Simulation summary

formula; space group; case; measured; functional; remark; result
Al5 As2 N2 P1; R3m; -; -; DFT-PBE; -; "cell parameter a 3.640 Å; unit-cell parameter c 45.44 Å"
ScGa2PO7; Cm; -; -; SevenNet-0 (machine-learned potential); -; volume per atom 12.2 A^3/atom
H1 Mo1 P1; P-6m2; (11-20)-oriented surface, t_film = 4.5 Å; -; DFT-PBE; -; "z_max − z_min of the slab's atomic positions 3.278 Å; minimum distance between any two atoms 1.736 Å"
ordered Zr0.25Ti0.75Si; Pm; -; -; PBE+D2; doubtful: it includes the strain energy of another functional's geometry; E_form -0.83 eV/atom
aluminium tantalate; C2/m; (100)-oriented surface, t_film = 11.6 Å; -; revTPSS; -; EA 3.59 eV
LiAuTe; Fddd; -; -; DFT (r2SCAN); doubtful; unit-cell parameter c 11.72 Å
iron ditelluride; -; (010) surface slab, approximately 9 Å thick, with Se on the outermost Te sites; -; DFT (LDA); -; magnetic moment per atom 0.29 μ_B/atom
GeC; R-3m; (11-20) surface, 6.5 Å film; -; DFT-PBE; -; surface energy σ 1.29 J/m2
Mo1 W6; R-3; (11-20)-oriented surface, t_film = 17.9 Å; -; DFT-PBE; -; workfunction 4.44 eV
tetragonal strontium titanium oxide; -; neutral missing Ti atom (V_Ti), calculated in a cell of 40 atoms; -; revTPSS; doubtful: the moment doesn't fit the electron count, so bands are partly filled on this k-mesh; "total spin magnetic moment of the cell 2.221 μ_B; maximum local spin moment 0.343 μ_B"
Co1 Fe1; P21/m; (010)-oriented surface, t_film = 12.0 Å; -; PET-OMat-S (machine-learned potential); -; surface energy σ 2.34 J/m2
Br1 Cl6 I1 N8 Zr8; -; 2D slab; -; DFT-PBE; doubtful; EA 4.72 eV
Ag1 Al4 Co2 Ni1; Pmmm; -; -; SCAN; doubtful: it includes the strain energy of another functional's geometry; E_form -0.53 eV/atom
zinc-blende AlAs; F-43m; -; band gap = 2.15 eV (zincblende, 300 K, indirect); DFT (r2SCAN); -; calculated E_gap 1.82 eV
Al2 Cd1 Hf1 O6; P-3m1; -; -; DFT-PBE; -; "cell parameter a 3.405 Å; unit-cell parameter c 11.45 Å; crystallographic density D_x 6.365 g/cm^3; avg. NN distance r_NN 1.922 Å; minimum distance between any two atoms 1.712 Å"
marcasite chromium diantimonide; -; (010)-oriented surface, t_film = 6.8 Å; -; DFT (LDA); doubtful: it includes the strain energy of another functional's geometry; surface energy σ 1.14 J/m2
ordered WSe1.5Te0.5; Pmc21; 2D slab, 2 layers thick; -; DFT (LDA); doubtful; EA 4.42 eV
Ag2 Al2 Cu1; Immm; -; -; DFT-PBE; -; min. optical phonon freq. at Γ (imag. as negative) 73.50 1/cm
Al1 B2 N3; Cm; (010)-oriented surface, t_film = 5.3 Å; -; DFT-PBE; -; ionization potential (IP) 5.22 eV
TlBi; F-43m; -; -; r²SCAN+SOC; doubtful: it includes the strain energy of another functional's geometry; E_form 0.09 eV/atom
LaSc; P4/mmm; -; -; DFT (r2SCAN); doubtful: the cell and its end members may not have kept one structure; enthalpy of mixing ΔH_mix with respect to pure Fm-3m lanthanum and Fm-3m scandium 10.12 meV/atom
Mo1 Si8 Ti3; Imm2; neutral missing Ti atom (V_Ti) (site 2 of 2), calculated in a cell of 36 atoms; -; DFT-PBE; -; N(E) within ~0.4 eV of E_F 0.390 states/eV per atom
O3-NaRhO2; R-3m; Ca substituting for Na, 14.3% Ca; undoped NaRhO2 (R-3m): band gap = 1.8 eV (298 K, UV-vis diffuse reflectance); LDA (VWN); -; "calculated largest gap near E_F 1.107 eV; calculated highest occupied to lowest unoccupied eigenvalue gap 0.000 eV"
Hf1 O4 Ta1; P4/mmm; (101)-oriented surface, t_film = 11.5 Å; -; DFT-PBEsol; -; calculated E_gap 0.00 eV
Hf3 Se8 Ta1; C2/m; -; -; PBE+D3(BJ); -; E_form -1.18 eV/atom
Al1 Cu1 Ti2; P4/mmm; neutral missing Cu atom (V_Cu), 32-atom cell, μ_i = μ_i(pure element); -; DFT-PBEsol; -; ΔE_f 2.19 eV
As2 O6 Pb1; P-31m; Sn incorporated on the As sublattice (Sn_As), substitution level 1/6; -; DFT (r2SCAN); doubtful; substitution energy 0.42 eV
Re1 S1 Te1; P63mc; 2D slab, 2 layers thick; -; PBE+D3(BJ); -; "avg. NN distance r_NN 2.505 Å; thickness between the outermost atoms 10.18 Å; average interlayer distance d 6.634 Å"
T2-phase sodium niobium oxide; -; -; NaNbO3 (Pbcm): volume = 11.92 Å³/atom (diffraction); MACE-MPA-0+D3(BJ) (machine-learned potential); -; volume per atom 12.2 A^3/atom
ordered SrCd0.5Hg0.5; Fm-3m; -; -; WC; -; N(E) within ~0.4 eV of E_F 0.719 states/eV per atom
Cu2 Ti1; -; (001) surface slab, ~9 Å thick, indexed on the ordered crystal's axes, outermost Cu replaced by Ru; -; DFT (r2SCAN); -; calculated E_gap 0.00 eV
ordered Mg0.6Zn0.4O; Immm; (010)-oriented surface, t_film = 6.4 Å; -; rigid-ion Morse (force field); -; surface energy σ 1.07 J/m2